First-principles data

HSE06 gives Ruddlesden–Popper Sr4Ti3O10 ((001) in-plane biaxial strain of -1%) a computed band gap of 3.32 eV. When Sr4Ti3O10 (I4/mmm) is measured, the band gap is 3.39 eV (film, 49.3 nm, in the basal plane, ellipsometry and reflectivity).
HSE06 gives Al3AsSb2 (space group #44) a computed band gap of 1.68 eV.
HSE06 gives Ta2Li (space group #11) (at a pressure of 5 GPa) a computed band gap of 0.00 eV.
LDA predicts that In4S5Te (space group #12) has a computed band gap of 0.00 eV.